DFT results

At the MS0 level, YHf2N3 [I4/mmm] shows a volume of 12.3 Å³/atom.
At the SevenNet-0 (machine-learned potential) level, LaAlB2O6 [R-3] (remark: without LO-TO splitting) shows a highest zone-center phonon of 1221 cm-1.
According to BEEF-vdW, Y6AlSn [P4/mmm] has a formation energy of -0.30 eV/atom.
At the MS2 level, CsMgBeBr5 [P1] (remark: doubtful: it includes the strain energy of another functional's geometry) shows a formation energy of -1.56 eV/atom.
According to r2SCAN, MgZn2S2Se [Imm2] (remark: without LO-TO splitting) has a highest zone-center phonon of 370 cm-1.
At the PBEsol level, Fr2KInH2F4 [I4/mmm] (in the Fr2KBiH2F4 lattice) (remark: without LO-TO splitting) shows a highest zone-center phonon of 1515 cm-1.
According to PBEsol, MgCd5S4TeSe [Cm] has a bulk modulus of 54 GPa.
According to rVV10, ZrMo2Se8 [C2/m] has a lowest optical phonon at the zone centre (negative if imaginary) of -58.32 cm⁻¹.
According to MN15, Rb4H2ClBr [P2/m] (at 6 GPa) has a theoretical band gap of 5.67 eV.
At the PBEsol level, ordered SrAl0.5Ga1.5S2Se2 [Pm] shows a formation energy of -1.18 eV/atom.
At the r2SCAN level, paramontroseite vanadium(IV) oxide [Pnma] (under biaxial strain of +1.2% in the (010) plane) shows a lattice constant a of 9.397 Å, a lattice constant b of 2.829 Å, a lattice constant c of 4.865 Å, a density of 4.259 g/cm³, a mean distance to the nearest neighbour of 1.853 Å and a shortest distance from O to its first shell of neighbours of 1.847 Å. As measured, VO2 (Pnma) has a = 9.39, b = 2.93, c = 4.89 Å (diffraction, on the paper's own axes). As measured, unstrained VO2 (paramontroseite, orthorhombic, Pnma) has a density of 4 g/cm³.
According to HSE06, Cu4TiTe4 [I-42m] has a theoretical band gap of 1.58 eV.
At the HSE06 level, BaSnS3 [C2/m] shows a theoretical smallest direct gap of 1.673 eV.
According to AM05, MgScPtAu [F-43m] (remark: doubtful: it includes the strain energy of another functional's geometry) has a formation energy of -0.88 eV/atom.
According to HSE06, Ag2CdGeSe2Te2 [C2] ([010] axis strained by +1%, remaining dimensions unchanged) has a theoretical band gap of 0.71 eV.
At the LDA (VWN) level, RhAl2 [Cmcm] shows a theoretical band gap of 0.00 eV.